Simulation summary

filled skutterudite CeFe4P12 in Im-3 | RPBE | effective isotropic shear modulus μ 128 GPa | effective isotropic Young modulus Y 299 GPa | aggregate Poisson's ratio 0.170 | stiffness matrix element C11 332 GPa | stiffness matrix element C12 60.7 GPa | stiffness matrix element C13 60.7 GPa
monoclinic Li$_2$In$_2$SiSe$_6$ in Cc | HSE06 | a-axis length 12.763 angstrom | b-axis lattice constant 7.477 angstrom | c-axis length 12.709 angstrom | crystallographic angle β 109.72 deg; vs experiment: a = 12.621, b = 7.379, c = 12.58 Å (single crystal, 296 K, single-crystal diffraction, on the paper's own axes)
cubic Rb$_2$TeI$_6$ | BEEF-vdW | E$_{form}$ -0.80 eV/atom
Cu2Sb-type Mn$_2$Sb | rev-vdW-DF2 | E$_{form}$ 0.06 eV/atom; vs experiment: formation enthalpy = -7.8 kcal/mol, or -0.113 eV/atom (298 K)
Sm2O3 in C2/m, on the r2SCAN structure | DD-r²SCANH (remark: 4f levels left out) | calculated band gap E$_g$ 6.21 eV; vs experiment: Sm2O3 (B-form, C2/m): optical gap = 5.04 eV (film, 298 K, UV absorption edge)
A15 Cr$_3$Si | revPBE | a-axis length 4.533 angstrom; vs experiment: a = 4.56 Å (cubic)
cubic CoSe$_2$ in Pa-3 | optB86b-vdW | E$_{form}$ -0.32 eV/atom; vs experiment: formation enthalpy = -105.5 kJ/mol (298.15 K, selected mean of calorimetric and electrochemical cell values)
orthorhombic NaB$_{15}$ in Imma | optB86b-vdW | E$_{form}$ -0.06 eV/atom
monoclinic Pb$_2$NbO$_2$(SeO$_3$)$_2$Cl in P2$_1$, r2SCAN-optimized structure | r²SCAN with independent particles and HSE06's gap, where absorption reaches 1 per μm (remark: by direct transitions alone, 0.66 eV above the indirect gap) | calculated optical gap 4.25 eV; vs experiment: Pb2NbO2(SeO3)2Cl (monoclinic): band gap = 3.67 eV
rhombohedral Sb2Te3 in R-3m, on the r2SCAN+rVV10 structure | HSE06 with spin-orbit coupling | calculated band gap E$_g$ 0.00 eV; vs experiment: band gap = 0.3 eV (300 K)
YAG (Y$_3$Al$_5$O$_{12}$) in Ia-3d | LAK | a-axis length 12.079 angstrom; vs experiment: a = 12.01 Å
fluorite-type CoSi$_2$ in Fm-3m | rVV10 | longitudinal wave velocity v$_l$ 7.20 km s⁻¹ | transverse speed of sound 3.55 km s⁻¹ | Debye temperature T$_D$ 499 K; vs experiment: Debye temperature = 520 K (calorimetric, low-temperature specific heat)
monoclinic InNbO$_4$ | optB88-vdW | stiffness matrix element C33 271 GPa | stiffness matrix element C44 67.0 GPa | stiffness matrix element C66 56.0 GPa
IrS2 in Pnma | r²SCAN-L | a-axis length 20.088 angstrom | b-axis lattice constant 3.596 angstrom | c-axis length 5.686 angstrom; vs experiment: a = 19.791, b = 3.567, c = 5.624 Å (diffraction, on the paper's own axes)
hexagonal CeNi$_2$Al$_3$ in P6/mmm | LDA | spin moment at the Ce site 0.00 Bohr magnetons
half-Heusler TiCoSb in F-43m | B3LYP | Debye temperature T$_D$ 413 K; vs experiment: Debye temperature = 417 K (half-Heusler, from elastic constants, sound velocity measurement)
cubic Laves phase LuAl$_2$ in Fd-3m | r²SCAN+rVV10 | E$_{form}$ -0.55 eV/atom
rhombohedral Cr$_2$O$_3$ in R-3c | revPBE | atomic volume 9.9 Å³/atom; vs experiment: volume = 9.62 Å³/atom (diffraction)
AlAs | HSE06+D3 | atomic volume 22.1 Å³/atom; vs experiment: volume = 22.67 Å³/atom (diffraction)
marcasite-type RuP$_2$ | HSE06 | calculated band gap E$_g$ 1.05 eV; vs experiment: optical gap = 0.8 eV (300 K, direct)
hcp Tb | HSE06 (remark: 4f moments left out) | spin moment at the Tb site 0.39 Bohr magnetons; vs experiment: ordered moment = 9.5 μB (hcp, for Tb, neutron diffraction)
rhombohedral Na$_2$SrGeS$_4$ in R3c, r2SCAN-optimized structure | G0W0@HSE06 | calculated band gap E$_g$ 4.85 eV; vs experiment: band gap = 3.8 eV (powder, optical absorption edge)
monoclinic Ag$_2$MoI$_4$O$_{14}$ in C2/c | r²SCAN0 | E$_{form}$ -0.54 eV/atom
alpha-BiB$_3$O$_6$ in C2 | PBE+D3 | ε$_s$ 9.0; vs experiment: static permittivity = 13.8 (α, single crystal, 298 K, eps33 component, constant stress, impedance method)
lorandite (TlAsS$_2$), geometry optimized at the r²SCAN+rVV10 level | G0W0@r²SCAN, plus r²SCAN's shift by spin-orbit coupling | calculated band gap E$_g$ 2.43 eV; vs experiment: band gap = 1.8 eV (lorandite)
wolframite-type MnMoO$_4$ | B3LYP | atomic volume 11.8 Å³/atom; vs experiment: MnMoO4 (C2/m): volume = 14.23 Å³/atom (diffraction)
tetragonal Cs$_2$PdSe$_8$ in I4$_1$/acd, geometry optimized at the r²SCAN+rVV10 level | r²SCAN with spin-orbit coupling | calculated E$_g$^dir 1.39 eV
rock-salt BaSe in Fm-3m | rVV10 (remark: without LO-TO splitting) | highest Γ-point phonon frequency 108 cm-1; vs experiment: highest zone-centre phonon = 100 cm⁻¹ (infrared reflection TO mode)
monoclinic Ti$_3$O$_5$(OH)$_2$ in C2/m, geometry optimized at the r²SCAN+rVV10 level | HSE06 | calculated E$_g$^dir 4.83 eV; vs experiment: Ti3O5(OH)2 (layered trititanate, C2/m): band gap = 3.65 eV (nanostructure, UV-vis diffuse reflectance)
spinel-type K$_2$Hg(CN)$_4$ | B3LYP | calculated band gap E$_g$ 7.73 eV
LaNiC2 in Amm2 | r²SCAN+D4 | longitudinal wave velocity v$_l$ 6.20 km s⁻¹ | transverse speed of sound 3.56 km s⁻¹ | Debye temperature T$_D$ 487 K; vs experiment: Debye temperature = 450 K (orthorhombic Amm2, ceramic, calorimetric, specific heat)
Ag5IO6 in R-3c | PBE | atomic volume 14.2 Å³/atom; vs experiment: volume = 13.63 Å³/atom (diffraction)